{"formula": "Ni3TeO6 (nickel orthotellurate)", "sg": "R3", "xc": "harmonic phonons (r2SCAN, with PBEsol+U's Born charges)", "r2SCAN ZPE [meV/atom]": 68.8, "maximum phonon wavenumber at the r2SCAN level [1/cm]": 684, "ω_min at cell-doubling q-points (r2SCAN, negative if imaginary) [1/cm]": 110, "upper-to-lower edge frequency ratio of the lowest phonon band gap (r2SCAN, 1 if no gap)": 1.05, "CV per unit volume at 298 K (r²SCAN, harmonic) [MJ/(m³·K)]": 3.03}
{"formula": "Be4CdTe5", "sg": "I-4m2", "xc": "Boltzmann equation in r2SCAN+rVV10", "κL,max/κL,min at 300 K (r2SCAN, BTE)": 2.66, "κ_lat along the lowest-conductivity axis (T = 300 K, BTE, r²SCAN) [W m-1 K-1]": 5.11, "average frequency-normalised phonon broadening at 300 K from r2SCAN including dispersion interactions [%]": 0.7, "Tr(κL)/3 at 300 K from DFT (r2SCAN) and the Boltzmann transport equation [W m-1 K-1]": 10.78}
{"formula": "T2-V5SiB2", "xc": "G0W0@r2SCAN", "excited-electron lifetime at 2 eV from one-shot GW [fs]": 7.9, "electron inelastic mean free path λ at 2 eV in the G0W0 approximation [nm]": 1.3, "electron inelastic mean free path λ at 5 eV in the G0W0 approximation [nm]": 0.3, "τh at 2 eV (G₀W₀) [fs]": 6.5, "inelastic mean free path (IMFP) of 2 eV holes from G₀W₀ [nm]": 1.0}
{"formula": "1T-palladium ditelluride", "xc": "HSE", "calculated electronic band gap [eV]": 0.00, "lab value": "band gap = 0 eV (a metal, no gap)"}
{"formula": "C2Cl4F2", "sg": "C2/m", "xc": "the Bethe-Salpeter equation for an X-ray absorption spectrum (on r2SCAN's bands)", "Bethe–Salpeter C 1s photoabsorption cross section at the lowest-energy peak [Mb]": 9.70}
{"formula": "Zr2HfN4", "sg": "Cmcm", "xc": "r²SCAN", "incompressibility [GPa]": 238}
{"formula": "IrSb2", "sg": "P21/c", "case": "temperature: 300", "xc": "Boltzmann equation in the hybrid HSE06", "average κL at 300 K (HSE06, BTE) [W m-1 K-1]": 21.92, "min. principal κL (300 K, BTE, HSE06) [W m-1 K-1]": 19.17, "κL anisotropy (max/min) at 300 K from the HSE06 phonon BTE": 1.24, "mean ratio of phonon linewidth to phonon frequency at 300 K from the Boltzmann equation with HSE06 force constants [%]": 0.21, "ratio of coherences' conductivity κC to total lattice thermal conductivity at 300 K (Boltzmann equation, HSE06) [%]": 0.33}
{"formula": "ZrIn2Se3", "sg": "P21/m", "case": "(001) surface plane", "xc": "r²SCAN", "surface energy [J/m²]": 0.12}
{"formula": "Ga5Co3Sc2", "sg": "Ibam", "case": "(010) surface plane", "xc": "r²SCAN", "E_vac − EF [eV]": 4.14}
{"formula": "Ti2Li4O5", "sg": "Cmmm", "xc": "r²SCAN", "incompressibility [GPa]": 147}
{"formula": "Au3AsTe4", "sg": "Pmn21", "case": "(021) surface plane", "xc": "r2SCAN+rVV10", "remark": "perhaps lowered by a distortion", "surface energy [J/m²]": 0.27}
{"formula": "ordered Cd0.125Zn0.875O", "sg": "P3m1", "case": "temperature: 300, mass of: Cd, mass: 40.1", "xc": "Boltzmann equation in the hybrid HSE06, with Cd's mass set to 40.1", "average κL at 300 K (HSE06 BTE, one element's mass modified) [W m-1 K-1]": 27.27, "lattice thermal conductivity along the most conductive direction at 300 K from the Boltzmann transport equation (HSE06, atomic mass of one element changed) [W m-1 K-1]": 28.97, "phonon thermal conductivity κph in the lowest-κ direction at 300 K, from the Boltzmann equation with the HSE06 hybrid functional and a modified mass for one element [W m-1 K-1]": 26.42, "lattice thermal conductivity anisotropy ratio κ_max/κ_min at 300 K (BTE, HSE06, one element's mass changed)": 1.10, "average isotopically pure lattice thermal conductivity at 300 K (BTE, HSE06, atomic mass of one element changed) [W m-1 K-1]": 29.12, "average phonon linewidth-to-frequency ratio at 300 K from the HSE06 Boltzmann transport equation with the mass of one element altered [%]": 1.10}
{"formula": "double perovskite calcium magnesium tungstate", "xc": "Boltzmann equation in r2SCAN", "Wigner coherence term as a fraction of the total lattice thermal conductivity at 300 K (r2SCAN, Boltzmann transport) [%]": 9.56, "κL,max/κL,min at 300 K (r2SCAN, BTE)": 1.19, "κ_lat along the lowest-conductivity axis (T = 300 K, BTE, r²SCAN) [W m-1 K-1]": 4.67, "mean relative spectral width of the phonon modes at 300 K from Boltzmann transport theory at the r²SCAN level [%]": 2.13, "κl,avg at T = 300 K (r²SCAN) [W m-1 K-1]": 5.09}
{"formula": "K3LaTe2O9", "sg": "P63/mmc", "xc": "r²SCAN", "incompressibility [GPa]": 90}
{"formula": "Ni3Cd3Sb4O16", "sg": "P21/c", "xc": "r2SCAN+U", "calculated Eg (direct) [eV]": 1.22}
{"formula": "U2NiGe2", "sg": "C2/m", "xc": "r²SCAN", "bandwidth of hyperbolic dispersion [eV]": 0.00, "chroma C*": 2, "lightness in CIE L*a*b* colour space": 77, "colour coordinate a*": -1, "CIE b*": 2, "minimum principal-axis plasma energy ħω_p,min [eV]": 0.98}
{"formula": "TaAuCa2O6", "sg": "P21/m", "xc": "HSE", "valence band complexity factor Nv*K* from HSE06": 1.0, "hole mass mh along the lowest-mass direction with the HSE06 hybrid functional [m₀]": 1.90, "mh* in the heaviest direction (HSE06) [m₀]": 5.92, "HSE06 minimum direct VB1–VB2 splitting near the VBM [eV]": 0.00, "assured Nv*K* for holes (HSE06)": 0.8, "assured HSE06 hole DOS effective mass [m₀]": 1.94}
{"formula": "BiSb3Se6", "sg": "P21/m", "xc": "r2SCAN+rVV10", "crystal density [g/cc]": 6.23, "E_compound − E_competing phases [meV/atom]": 4, "cohesive energy (E_coh) [eV/atom]": 3.04}
{"formula": "Sc2GeN", "sg": "P63/mmc", "xc": "r²SCAN", "crystal density [g/cc]": 4.77, "E_compound − E_competing phases [meV/atom]": 97, "Fermi-level density of states [per eV per atom]": 0.27}
{"formula": "RbAu4Bi4", "sg": "P42/nmc", "xc": "r2SCAN+rVV10", "crystal density [g/cc]": 11.25, "E_compound − E_competing phases [meV/atom]": 16, "cohesive energy (E_coh) [eV/atom]": 3.00, "Fermi-level density of states [per eV per atom]": 0.27}
{"formula": "Dy2MgS4", "sg": "Fd-3m", "xc": "AMSET (on r2SCAN's bands)", "μe in the photodiode [cm²/Vs]": 44.6, "mobility μp of holes in the photodiode material [cm²/Vs]": 9.2}
{"formula": "Co9ZrHf2", "sg": "R-3m", "xc": "r²SCAN", "magnetic moment per atom [μB/atom]": 0.93}
{"formula": "Al2NiGd", "sg": "Cmcm", "xc": "Meep, on r2SCAN", "WGP extinction ratio at 193 nm [dB]": 17.3, "WGP transmission T (λ = 193 nm) [%]": 29}
{"formula": "Al7C3N3", "sg": "P63mc", "xc": "r²SCAN", "shear elastic modulus [GPa]": 113, "elastic modulus (E) [GPa]": 281}